[LDA] Tl2SnF2Br3Cl (space group Cm): directional harmonic mean hole mass ⟨1/m_h*⟩⁻¹ = 0.869 m0
[HSE12] ordered In₀.₂₅Al₀.₅Ga₀.₂₅P₀.₇₅As₀.₂₅ (space group Pm): directional harmonic mean hole mass ⟨1/m_h*⟩⁻¹ = 0.344 m0
[r²SCAN+D3(BJ)-ATM] ZrGeSeTe₃ (space group Cmc2₁), isolated sheet, layer count 1: directional harmonic mean hole mass ⟨1/m_h*⟩⁻¹ = 0.417 m0
[r²SCAN] Y2Si2O7 (space group P43212): directional harmonic mean hole mass ⟨1/m_h*⟩⁻¹ = 3.358 m0, shear modulus (VRH average) = 71.36 GPa, Young's modulus E in the Hill approximation = 186.1 GPa, elastic stiffness c11 = 294.4 GPa, elastic stiffness c12 = 102.4 GPa, elastic stiffness c13 = 78.09 GPa [experiment: Y2Si2O7 (C2/m): shear modulus 65 GPa; Y2Si2O7 (beta (type C), C2/m): Young's modulus 188 GPa (ceramic, 300 K, nanoindentation)]